First-principles data

PBEsol0 run on La₃AuO₆ [P2/m] finished: calculated Eg = 4.02 eV
DFT (PBEsol) run on Cu₂CaGeTe₄ [C2] finished: calculated Eg = 0.00 eV
hybrid DFT (HSE06) run on Co₃Sn₂AgIn₂ [R3m] (remark: doubtful: the cell isn't fully relaxed) finished: calculated Eg = 0.00 eV
hybrid DFT (HSE06) run on CsRbNa₂Cd₂O₄ [C2] finished: calculated Eg = 2.66 eV
mBEEF run on LiRuO₃ [R-3c] finished: calculated Eg = 0.00 eV
hybrid DFT (HSE06) run on Mg₂HfAl [P4/mmm], on the lattice of Mg2HfIn finished: calculated Eg = 0.00 eV
HSEsol run on Y₂Zn₂Tl [P4/mbm] finished: calculated Eg = 0.00 eV
hybrid DFT (HSE06) run on Pb2SnSiP4 [I-4] finished: calculated Eg = 0.42 eV
hybrid DFT (HSE06) run on Cu8SnGe [P422] finished: calculated Eg = 0.00 eV
B3PW91 run on C₁₄H₁₀N₂ [P2₁/c], at 1 GPa finished: calculated Eg = 3.72 eV
HSE06+D3(BJ) run on C₃H₁₂AlN [R3m] finished: calculated Eg = 6.71 eV
DFT (r2SCAN) run on alpha-cristobalite GeO₂, +2.4% biaxial strain in the (100) plane, other dimensions held finished: calculated Eg = 4.08 eV; vs observed: unstrained GeO2 (rutile, P42/mnm): band gap 4.68 eV (10 K, optical absorption)
DFT (LDA) run on LaB₂C [R-3m] finished: calculated Eg = 0.00 eV
LAK run on BiO₂ [P4₂/mnm] finished: calculated Eg = 0.00 eV; vs observed: BiO2 (C2/c): band gap 2.0 eV (powder)
HSE06+D3 run on Al₂TeSe [P3m1] finished: calculated Eg = 1.77 eV
evGW0@r2SCAN run on C4H6O2 [P21/c], at 6 GPa finished: calculated Eg = 8.55 eV